crystal & space group & system & experiment & method & remark & result \\
\hline
MoZr$_2$Se$_3$Te$_3$ & P3m1 & - & - & rev-vdW-DF2 & - & average DOS within approximately ±0.2 eV of the Fermi level 0.465 states/eV per atom \\
FeCoPtNi & Pmmm & - & - & PBEsol+SOC & - & average DOS within approximately ±0.2 eV of the Fermi level 0.736 states/eV per atom; highest spin magnetic moment among all atomic sites 2.827 μB; maximum magnitude of the site-projected orbital moment 0.080 μB \\
Cd$_6$S$_5$Te & R3 & - & - & PET-OMat-S (machine-learned potential) & without LO-TO splitting & maximum zone-center phonon frequency (no LO-TO splitting) 269 cm-1 \\
Ti2TaNbCo2Al10 & I4/mmm & - & - & HISS & - & average DOS within approximately ±0.4 eV of the Fermi level 0.380 states/eV per atom \\
Au$_3$Cu$_4$In$_2$ & C2/m & - & - & vdW-DF3-opt2 & - & theoretical E$_{gap}$ 0.00 eV \\
Zn$_2$SnSiO$_6$ & R3 & - & - & r2SCAN & - & mean atomic volume 9.8 A^3/atom \\
C$_3$S$_8$ & P-1 & pressurized to 3 GPa & - & optPBE-vdW & - & theoretical E$_{gap}$ 1.13 eV \\
C$_{36}$H$_{22}$Br$_3$N$_{10}$ & P-1 & - & - & r2SCAN+D3(BJ) & without LO-TO splitting & maximum zone-center phonon frequency (no LO-TO splitting) 3212 cm-1 \\
BTe$_3$O$_3$F$_{15}$ & P6$_3$/m & biaxial ε$_∥$ = +1.5%, (0001) plane & unstrained BTe3O3F15 (P63/m): volume = 15.40 Å³/atom (diffraction) & PET-OMAD-S+D3(BJ) (machine-learned potential) & - & mean atomic volume 15.7 A^3/atom \\
RbBaAs & P-62m & - & - & MS-B86bl & - & average electron effective mass 0.20 mₑ \\
Fe$_4$CoSn$_2$ & R-3m & pressurized to 6 GPa & - & PBEsol+DMFT & - & largest local d moment surviving at long times in the paramagnet 2.182 μB; largest instantaneous d-electron local moment 2.510 μB \\
NpAlGa & P6$_3$/mmc & - & - & PBEsol & - & average DOS within approximately ±0.4 eV of the Fermi level 1.568 states/eV per atom; degree of spin polarisation around E$_F$ 38.74 %; highest spin magnetic moment among all atomic sites 3.083 μB; relative energy vs. the P6/mmm ordering with 20% heteroatomic pairs -8.338 meV/atom \\
Ta$_3$VAu$_2$ & P1 & - & - & PBEsol & - & E$_{form}$ -0.07 eV/atom \\
Sc$_3$TiPd$_4$ & I4/mmm & biaxial ε$_∥$ = +1%, (001) plane & - & r2SCAN & - & average DOS within approximately ±0.2 eV of the Fermi level 0.848 states/eV per atom; energy relative to the unstrained structure 1.375 meV/atom; avg. in-plane stress (+ = tension) 1.529 GPa \\
Bi$_3$S$_4$ & R-3m & biaxial ε$_∥$ = -1.6%, (0001) plane & - & vdW-DF-cx & - & average DOS within approximately ±0.2 eV of the Fermi level 0.338 states/eV per atom \\
Mg2Cu3SbO6 & R-3c & - & - & MACE-MPA-0+D3(BJ) (machine-learned potential) & - & mean atomic volume 12.0 A^3/atom \\
Ag$_3$TeO$_3$F$_3$ & R3 & - & - & GW (G0W0@r2SCAN) & - & theoretical E$_{gap}$ 1.78 eV \\
Zr$_2$WAu & P4/mmm & - & - & r2SCAN & - & mean atomic volume 19.3 A^3/atom \\
AlB$_5$N$_3$Sb$_3$ & Amm2 & - & - & LDA & doubtful & average DOS within approximately ±0.4 eV of the Fermi level 0.260 states/eV per atom \\
Nb$_6$MoRu & Pmmm & - & - & r2SCAN & - & mean atomic volume 17.1 A^3/atom \\
CuAuAl$_2$S$_4$ & I-4 & pressurized to 2 GPa & - & HSE06 & - & theoretical E$_{gap}$ 2.66 eV \\
C40 CrSi$_2$ & - & biaxial ε$_∥$ = +1.5%, (0001) plane & - & PBEsol & - & energy relative to the unstrained structure 6.945 meV/atom; avg. in-plane stress (+ = tension) 6.224 GPa \\
FeCdGe$_2$As$_4$ & I-4 & - & - & HSE06 & - & net magnetic moment μ 0.50 μ_B/atom \\
LiCu$_8$ & I4/mmm & - & - & HSE06 & - & mean atomic volume 12.0 A^3/atom \\
NbIr$_2$Rh & Cmcm & - & - & MACE-MPA-0 (machine-learned potential) & - & mean atomic volume 15.0 A^3/atom \\
TaFeNi$_2$ & P4/mmm & - & - & EAM (force field) & - & G$_{Hill}$ 82.48 GPa; E$_{Hill}$ 219.1 GPa; E − E(Amm2) 5.40 meV/atom; Poisson's ratio (Hill) 0.328; longitudinal acoustic velocity (polycrystalline average) 5.138 km/s; S-wave velocity of the polycrystalline material 2.598 km/s \\
ordered Ge$_{1.5}$Si$_{0.5}$C & Cm & - & - & r2SCAN & - & length of lattice vector a 11.42 Å; lattice parameter b 3.439 Å; unit-cell parameter c 4.986 Å; theoretical density 5.062 g/cc; average nearest-neighbour interatomic distance 1.865 Å; angle β between the conventional lattice vectors a and c 115.3 deg \\
Ca3SO6 & R-3 & - & - & WC & - & mean atomic volume 11.2 A^3/atom \\
hexagonal WC & - & - & bulk modulus = 384 GPa (WC-type (Bh), given as compressive modulus) & r2SCAN & - & bulk elastic modulus 404 GPa \\
Ba$_5$SnS$_6$ & C2/m & biaxial ε$_∥$ = -1.5%, (100) plane & - & HSE06 & - & length of lattice vector a 7.823 Å; lattice parameter b 13.21 Å; unit-cell parameter c 7.617 Å; theoretical density 4.453 g/cc; average nearest-neighbour interatomic distance 3.086 Å; smallest first-neighbour distance of barium 3.126 Å \\
SrGaBO4 & Pnma & - & SrGaBO4 (Pccn): volume = 14.18 Å³/atom (diffraction) & r2SCAN & - & mean atomic volume 11.7 A^3/atom \\
RhCoAl$_2$ & Fm-3m & - & - & SCAN+rVV10 & - & mean atomic volume 12.1 A^3/atom \\